Computed values

Al<sub>4</sub>Co<sub>5</sub>Ta (P4/mmm) by rMGGAC → density of states within about 0.2 eV of the Fermi level 0.322 states/eV per atom
Ca<sub>2</sub>TeF<sub>2</sub> (P-3m1) by SevenNet-l3i5 (machine-learned potential) (remark: without LO-TO splitting) → highest zone-center phonon 282 cm⁻¹
RuCaC (P4/nmm) by PET-OMat-S (machine-learned potential) → elastic constant C44 11.32 GPa, Poisson's ratio (Hill average) 0.264, longitudinal speed of sound in a polycrystal 4.640 km/s, transverse speed of sound in a polycrystal 2.628 km/s, elastic Debye temperature 325.5 K
GaAlMn<sub>2</sub> (P4/mmm) by DFT-r2SCAN → density 6.390 g/cm³, mean distance to the nearest neighbour 2.658 Å, lattice constant a 3.800 Å, lattice constant c 3.718 Å, mean distance from the Ga site to its 12 nearest neighbours 2.668 Å
diiron silicide (P4/mmm), collinear AFM, moments changing sign from one (110) plane to the next by DFT-PBEsol → density of states within about 0.4 eV of the Fermi level 0.715 states/eV per atom, largest spin moment on one atom 2.502 μB, energy relative to the ferromagnetic start 22.13 meV per Fe atom
AlCr<sub>3</sub>Mn<sub>2</sub>S<sub>8</sub> (R-3m) by DFT (LDA) → magnetic moment 0.1 μB per atom
Mn<sub>8</sub>ReW<sub>3</sub> (P3m1) by DFT-PBEsol → volume 12 Å³ per atom
V<sub>2</sub>HfC<sub>2</sub> (R-3m) by PBEsol+DMFT → largest lasting moment of a d shell in the paramagnet 0.115 μB, largest instantaneous moment of a d shell 1.754 μB, mass enhancement of the quasiparticles 1.196
ZnPb<sub>5</sub>Se<sub>6</sub> (C2/m) by DFT-PBEsol → volume 27 Å³ per atom
Zn<sub>2</sub>CdMgO<sub>4</sub> (Pm), -1% equibiaxial strain in (010) by DFT-PBEsol (remark: doubtful: the k-mesh, or the interpolation on it, may be too coarse) → static dielectric constant 10
HfVPb3S10 (P3m1) by DFT (LDA) → magnetic moment 0.1 μB per atom
foordite (SnNb<sub>2</sub>O<sub>6</sub>) by DFT-PBEsol → volume 13 Å³ per atom; vs measured: volume = 12.87 Å³/atom (diffraction)
Ni<sub>2</sub>La<sub>2</sub>O<sub>5</sub> (C2/c) by DFT-r2SCAN → magnetic moment 0.2 μB per atom
Zr<sub>2</sub>N<sub>2</sub>O (I4/mmm), (100)-plane biaxial strain: +3%, cell clamped out of plane by PET-OMat-S (machine-learned potential) → energy relative to the unstrained cell 31.71 meV/atom, mean in-plane stress, positive in tension 8.898 GPa
CdVF6 (Fm-3m), spins alternating (001) planes by DFT-r2SCAN (remark: doubtful: it includes the strain energy of another functional's geometry) → energy relative to the ferromagnetic start -251.5 meV per V atom
Sr8Ir4CoPd3 (R3m) by rMGGAC → density of states within about 0.4 eV of the Fermi level 0.562 states/eV per atom, spin polarisation near the Fermi level -11.44 %, largest spin moment on one atom 1.916 μB
Ga<sub>4</sub>Pd<sub>2</sub>Cu<sub>2</sub>Y<sub>3</sub> (Cm), +1.5% equibiaxial strain in (001) by SevenNet-0 (machine-learned potential) → volume 19 Å³ per atom
W<sub>2</sub>S<sub>3</sub>Se (Cm) by rev-vdW-DF2 (remark: doubtful) → electron effective mass 0.53 electron masses
Sr<sub>2</sub>TeSe<sub>2</sub> (I4/mmm), at 2 GPa by DFT-HSE06 → change in volume -5.135 %
hexagonal tantalum diboride by DFT-r2SCAN → elastic constant C13 208.6 GPa, elastic constant C33 465.9 GPa, elastic constant C44 215.7 GPa, Poisson's ratio (Hill average) 0.235, longitudinal speed of sound in a polycrystal 6.919 km/s, transverse speed of sound in a polycrystal 4.072 km/s
SnCuNi<sub>2</sub> (F-43m) by PET-OMat-S (machine-learned potential) → lowest optical phonon at the zone centre (negative if imaginary) 152.2 cm⁻¹
Bi<sub>3</sub>In<sub>3</sub>Cu (Fmm2) by vdW-DF2 → density of states within about 0.2 eV of the Fermi level 0.452 states/eV per atom
Sn<sub>2</sub>Y (Cmcm), -1.2% equibiaxial strain in (001) by PET-MAD-S 1.6 (machine-learned potential) → energy relative to the unstrained cell 2.422 meV/atom, mean in-plane stress, positive in tension -1.230 GPa
Na3SF (Pm-3m) by DFT-r2SCAN → median energy of the optical transitions 7.286 eV